DFT results

tetragonal Br5 Mo1 Na2 O1 (space group #107)
functional: DFT-HSE06
remark: not the ground state
max. atomic spin moment ms: 0.491 Bohr magnetons

YScGa2N4 (space group C2/m)
functional: r2SCAN+D3(BJ)-ATM
mean atomic volume: 11 A^3/atom

Ca2CuBi (space group Immm)
functional: PET-OMat-S (machine-learned potential)
mean atomic volume: 27 A^3/atom

monoclinic Ba2 Bi1 Nb1 O6 (space group #12)
functional: DFT-PBEsol
electron effective mass: 0.48 m0

trigonal Ba1 Ge1 Ir1 O6 (space group #149)
functional: DFT (LDA)
remark: not the ground state
mean density of states in a window of roughly ±0.2 eV centred on EF: 0.782 states/eV per atom
spin polarization near the Fermi level: 11.34 %
max. atomic spin moment ms: 0.237 Bohr magnetons

K2GaH5 (space group P4/mmm)
functional: PET-MAD-S 1.6+D3(BJ) (machine-learned potential)
wavenumber of the lowest-lying optical phonon at the Brillouin zone centre (negative if imaginary): 96.10 cm^-1

tetragonal Ag1 Au1 Cu2 (space group #139)
functional: DFT-PBEsol
E_form: 0.0 eV per atom

tetragonal Al1 Hf2 Ti1 (space group #123)
functional: DFT-PBEsol
bulk modulus: 115 GPa

tetragonal Hg1 N2 Sn1 (space group #122)
functional: PET-OMat-S (machine-learned potential)
bulk modulus: 108 GPa

rhombohedral C1 Ge1 Ti2 (space group #166)
functional: DFT-r2SCAN
remark: doubtful: the average over energy may be far from the value at the Fermi level itself, and can even change the other way
mean density of states in a window of roughly ±0.2 eV centred on EF: 0.522 states/eV per atom
avg. Fermi velocity vF: 4.004 10⁵ m/s

Ba2Sr2Mg4Si3Ge (space group I4mm)
functional: DFT-HSE06
mean density of states in a window of roughly ±0.4 eV centred on EF: 0.070 states/eV per atom

tetragonal Fe1 Mn1 Ru4 Zr2 (space group #139)
functional: DFT-r2SCAN
remark: without LO-TO splitting
maximum zone-center phonon frequency (no LO-TO splitting): 263 cm^-1

monoclinic Be1 S4 Te2 Zn5 (space group #8)
functional: DFT-PBEsol
remark: doubtful
⟨ε∞⟩: 7.092
orientationally averaged refractive index in the long-wavelength limit: 2.663

ScAl3N4 (space group P3m1)
functional: DSH
computed minimum direct band gap: 5.028 eV

Mg5CdHfO8 (space group Immm)
functional: DFT-PBEsol
polycrystalline transverse sound velocity: 3.831 km s⁻¹
Debye temperature (elastic): 567.8 K

tetragonal Nb1 Sb1 Ti1 (space group #139)
functional: DFT-PBEsol
mean density of states in a window of roughly ±0.2 eV centred on EF: 0.710 states/eV per atom
shear modulus (VRH average): 31.26 GPa
Young's modulus E in the Hill approximation: 87.01 GPa
elastic constant C11: 146.2 GPa
elastic constant C12: 140.2 GPa
elastic constant C13: 92.70 GPa

orthorhombic Ga1 Rh1 S1 (space group #31), +1% strain applied along the [010] axis
functional: DFT-HSE06
wavenumber of the lowest-lying optical phonon at the Brillouin zone centre (negative if imaginary): 85.57 cm^-1

rhombohedral As2 Hg1 Na2 Rb2 (space group #166), using the K2Na2HgAs2 cell parameters
functional: DFT-HSE06
computed bandgap energy: 1.4 eV

AlBN2 (space group P-4m2), +1.5% biaxial strain in the (110) plane, other dimensions held
functional: DFT-HSE06
computed bandgap energy: 4.4 eV

orthorhombic Cs2 Hf1 Li2 Se4 (space group #21)
functional: DFT-PBEsol
Debye temperature (elastic): 161.5 K

rhombohedral N4 Y5 (space group #166)
functional: rVV10
mean atomic volume: 17 A^3/atom

LaIn2Al (space group P4/mmm)
functional: PET-OMAD-S (machine-learned potential)
elastic constant C44: 40.51 GPa
νH: 0.308
polycrystalline longitudinal elastic wave velocity vl: 3.939 km s⁻¹
polycrystalline transverse sound velocity: 2.076 km s⁻¹
Debye temperature (elastic): 238.1 K

Ba2CaNbO6 (space group C2/m), -3% uniaxial strain along [100]
functional: DFT-r2SCAN
longest Nb–neighbour distance in the first coordination sphere: 1.988 Å
avg. transverse strain εT: 0.880 %

hexagonal beta-CuCNS, +5.4% [0001]/[1-100] shear strain
functional: DFT-PBEsol
remark: without LO-TO splitting
maximum zone-center phonon frequency (no LO-TO splitting): 2165 cm^-1
experimental value: unstrained CuCNS (3-layer polytype, R3m): highest zone-centre phonon = 2173 cm⁻¹ (powder, Raman)